DFT (PBEsol) predicts that Li3NaK8As4 (Imm2) (constrained to the K8NaLi3P4 lattice) has a harmonic mean of the directional hole effective masses of 0.745 m₀.
DFT (PBEsol) predicts that PtRhFeV (Pmmm) (at 6 GPa) (remark: doubtful) has a magnetization M of 0.41 μB per atom.
In experiments on NbO2 (tetragonal, I41/a), the bulk modulus is 234.19 GPa (296 K, isothermal, Hill average from single-crystal constants, ultrasonic pulse). r2SCAN meta-GGA predicts that NbO2 (C2/m) has an incompressibility of 183 GPa.
As measured, SiSe2 (Ibam) at ambient pressure has a volume of 28.25 Å³/atom (diffraction). CHGNet 0.3.0 (machine-learned potential) gives SiSe2 (I-42d) (at 6 GPa) (remark: doubtful: it relaxed to a cell whose proportions differ from the given one's by over 8%) a volume per atom of 21.6 Å³ per atom.
DFT (PBEsol) predicts that K2PtI6 (P4/mnc) (remark: doubtful) has an average electron effective mass of 0.87 m₀.
PBEsol+DMFT predicts that Co2ZrEr (Fm-3m) (biaxially strained by -3% in the (110) plane) (remark: 4f levels left out) has a computed band gap of 0.00 eV.
SevenNet-0 (machine-learned potential) gives Sc2TlRbSe4 (P-6m2) an incompressibility of 39 GPa.
HSE06 hybrid DFT predicts that Ti6CuTe2 (P-62m) has a volume per atom of 17.4 Å³ per atom.
AM05 predicts that La2SiO2 (I4/mmm) has an electronic density of states near the Fermi level (within about 0.2 eV) of 0.838 states/eV per atom.
HSE06 hybrid DFT predicts that Al3B2Sb5 (I-4m2) has a mass density of 4.843 g/cc, an average distance from each atom to its closest neighbor of 2.490 Å, a cell parameter a of 4.059 Å, a cell parameter along the c axis of 29.60 Å and an avg. NN distance at the Sb site (4 neighbors) of 2.517 Å.
BEEF-vdW gives HfAgZn6 (P4/mmm) a volume per atom of 16.4 Å³ per atom.
DFT (PBEsol) predicts that Pd2AsTe (P-6m2) has a θ_D from the mean sound velocity of 199.4 K.
revTPSS predicts that Ga2BN3 (Imm2) (at 10 GPa) has a harmonic mean of the directional hole effective masses of 0.481 m₀.
DFT (PBEsol) predicts that NaYO2 (P63/mmc) (constrained to the YAgO2 lattice) has a softest optical mode frequency at q = 0 (negative if unstable) of -131.0 1/cm, an average high-frequency dielectric constant of 3.693, a long-wavelength refractive index n_∞ averaged over polarisation directions of 1.922 and an optical anisotropy Δn (n_e − n_o) of -0.226.
LDA (VWN) gives AgPd2Zn (Fm-3m) (constrained to the MgPd2Ag lattice) a computed band gap of 0.00 eV.
r2SCAN0 predicts that AgCuC4N6 (Amm2) (biaxially strained by +1% in the (001) plane) has a computed E_g^dir of 4.713 eV.